DFT results

At the HSE06 level, cesium silver iodide (Cs2AgI3) in #62 shows a computed band gap of 3.83 eV. At the r2SCAN level, CaGa2SiO6 in P-1 shows a bulk modulus of 119 GPa. At the r²SCAN+rVV10 level, (AsH3)(H2S)7(As4S4)4 in #1 shows a volume of 20.9 Å³/atom. According to r2SCAN, LaAuSb in P63/mmc has a density of 9.34 g/cm³, an energy above competing phases of 3 meV/atom, a cohesive energy of 4.42 eV/atom and a states at Fermi level of 0.04 per eV per atom. At the r²SCAN+U level, Ra3Mo2O9 in Cm (remark: without LO-TO splitting) shows a highest zone-center phonon frequency of 857 cm-1. According to r2SCAN, the (331) face of fluorite-type PtGa2 in #225 has a surface energy of 1.11 J/m2. At the r²SCAN+rVV10 level, rubidium yttrium telluride (RbY7Te20) in #15 shows a computed band gap of 0.31 eV. According to RPBE, the (001) surface of Dy2Ru2Sn in Immm has an adsorption energy of N by RPBE of -0.92 eV. At the r²SCAN, against HSE06's band edges level, a Ga_Ge center in BeGeN2 in #26 shows a Ga's acceptor level above the valence-band top of 0.45 eV and a defect's deepest level, from the nearer band edge of 0.45 eV. At the r²SCAN+U level, lithium magnesium nickel oxide (LiMg3NiO5) in #8 shows a volume of 8.9 Å³/atom. According to r²SCAN+rVV10, SiP2O7NH3 in #143 has a density of 2.73 g/cm³, an energy above competing phases of -4 meV/atom and a cohesive energy of 5.08 eV/atom. According to r²SCAN+U, sapphire (Al2O3) has a volume of 8.5 Å³/atom. When it is measured, the volume is 8.49 Å³/atom (298 K, diffraction). At the r2SCAN level, Lu7Pt16Cu8Be in Imm2 shows a volume of 15.7 Å³/atom. At the r2SCAN level, zinc scandium nitride (Zn3Sc2N4) in #194 shows a computed band gap of 0.83 eV. At the r²SCAN, harmonic level, barium germanide (BaGe2) in #212 shows a lowest optical phonon at Γ (negative if imaginary) by r2SCAN of 36 cm⁻¹, a highest phonon at Γ without the LO shift by r2SCAN of 208 cm⁻¹, a lowest phonon among the waves that double the cell (negative if imaginary) by r2SCAN of 42 cm⁻¹, a most imaginary phonon (negative, or 0 if there is none) by r2SCAN of 0 cm⁻¹, a top of the phonon spectrum by r2SCAN of 212 cm⁻¹ and a mean phonon frequency by r2SCAN of 119 cm⁻¹. According to PBEsol, calcium silver silicide (Ca2AgSi2) in #12 has a density of 3.81 g/cm³, an energy above competing phases of 9 meV/atom and a states at Fermi level of 0.33 per eV per atom. At the r²SCAN+U level, copper vanadium oxide (CuV2O6) in #15 (remark: the magnetic order is undecided) shows a net magnetic moment of 0.11 μB/atom. At the r²SCAN+U level, Ca3CoAs4O14 in C2 (remark: the magnetic order is undecided) shows a net magnetic moment of 0.14 μB/atom. At the r2SCAN level, FeGa7(BAs4O16)(AsO4)5 in #5 shows a formation energy of -1.63 eV/atom. At the r²SCAN+U level, copper scandium titanium oxide (CuScTi4O10) in #12 shows a net magnetic moment of 0.00 μB/atom. According to r2SCAN, smithsonite (ZnCO3) in R-3c has a density of 4.46 g/cm³, an energy above competing phases of -101 meV/atom and a cohesive energy of 5.10 eV/atom. Experiment gives it a density of 4.434 g/cm³ (hexagonal). According to r2SCAN, AgAl3As2S2 in #115 has a shear modulus of 30 GPa and a Young's modulus of 78 GPa. At the r2SCAN level, V2GeAs3 in C2/m (remark: the magnetic order is undecided) shows a net magnetic moment of 0.00 μB/atom. According to r²SCAN+U ΔSCF, scaled to measurement, cesium yttrium iodide (Cs3YI6) in #14 has an estimated energy of Ce³⁺'s lowest 4f-5d absorption of 3.26 eV. At the r²SCAN+rVV10 level, gallium vanadium oxide (GaVO4) in #148 shows a density of 4.14 g/cm³, an energy above competing phases of 116 meV/atom and a cohesive energy of 5.46 eV/atom. According to r2SCAN, the (102) face of Ge(CN2)2 in #118 has a surface energy of 0.33 J/m2. At the r²SCAN+rVV10 level, NaBaBi(BO3)2 in #2 shows a mean electron effective mass of 1.01 m_e. At the HSE06 level, Ag2SeO4 in #70 shows a net magnetic moment of 0.00 μB/atom. According to r2SCAN, the (0001) face of YZrWOs3 intermetallic in #186 has a surface energy of 2.66 J/m2. At the r2SCAN level, potassium vanadium oxide (KV5O8) in #12 shows a density of 4.26 g/cm³, an energy above competing phases of 54 meV/atom, a cohesive energy of 5.88 eV/atom and a states at Fermi level of 0.22 per eV per atom. At the the study of doping limits (r²SCAN+rVV10, against HSE06's band edges) level, tin telluride (SnTe) in #62 shows a n-type doping limit below the conduction-band bottom of -0.19 eV and a p-type doping limit above the valence-band top of -0.46 eV. At the r2SCAN level, BiSc3(BO3)4 in #148 shows a bulk modulus of 163 GPa.